## fcc Ir (Fm-3m)
DFT-LDA results
volume: 13.8 Å³ per atom
experimental value: volume 14.15 Å³/atom (diffraction)

## In$_3$AsSb$_2$ (Imm2)
GGA-PBEsol results
lowest optical phonon at the zone centre (negative if imaginary): 39.27 cm⁻¹

## In$_2$Cu (P4/mmm), at 20 GPa
DFT-LDA results
remark: doubtful
mean Fermi velocity: 11.57 10⁵ m/s

## Ag$_2$V$_2$O$_3$Se$_3$ (R3), at 4 GPa
GGA-PBE results
density of states within about 0.2 eV of the Fermi level: 0.345 states/eV per atom
spin polarisation near the Fermi level: 57.55 %

## silicon(IV) oxide (C2), +2% biaxial strain in the (001) plane
PET-OMAD-S (machine-learned potential) results
energy relative to the unstrained cell: 4.798 meV/atom
mean in-plane stress, positive in tension: 2.259 GPa

## cubic trilithium bismuthide
GW (G₀W₀@PBE) results
computed band gap: 0.90 eV
experimental value: band gap 0.7 eV (thermal gap)

## Ga$_4$Sb$_3$P (P-43m)
PET-OMAD-S (machine-learned potential) results
energy of formation: -0.16 eV per atom

## diindium trioxide (P-3m1)
GGA-PBEsol results
mean electron mass: 0.12 electron masses
experimental value: In2O3 (Ia-3): electron mass 0.3 m_e (density-of-states)

## CaCo$_{10}$Ga$_3$C (Fmm2)
GGA-PBE results
volume: 12.7 Å³ per atom

## BaH2 (Fm-3m)
GGA-PBEsol results
density: 3.749 g/cm³
mean distance to the nearest neighbour: 2.716 Å
lattice constant a: 6.273 Å
shortest distance from Ba to another atom: 2.716 Å
experimental value: BaH2 (orthorhombic, Pnma): density 4.156 g/cm³

## WTiCN (P-3m1), +1.5% biaxial strain in the (0001) plane, other dimensions held
r2SCAN meta-GGA results
remark: doubtful: it includes the strain energy of another functional's geometry
energy relative to the unstrained cell: -1.485 meV/atom

## rutile magnesium difluoride, +1.6% biaxial strain in the (001) plane
HSE06@PBE results
computed band gap: 9.00 eV
experimental value: unstrained MgF2 (P42/mnm): band gap 12.4 eV (reflectance)

## cubic lanthanum aluminium oxide (Pm-3m), -1.2% biaxial strain in the (111) plane
GGA-PBEsol results
remark: doubtful
hole mass (harmonic mean over directions): 0.883 m_e

## ZrSnS4 (P2/m), at 1 GPa
DFT-LDA results
remark: without LO-TO splitting
top optical phonon: 339 cm⁻¹

## TiW2Si2C5 (R3m)
optB86b-vdW results
density of states within about 0.2 eV of the Fermi level: 0.425 states/eV per atom

## Ti$_2$WMoS$_8$ (P3m1)
r2SCAN+rVV10 results
density of states within about 0.4 eV of the Fermi level: 0.151 states/eV per atom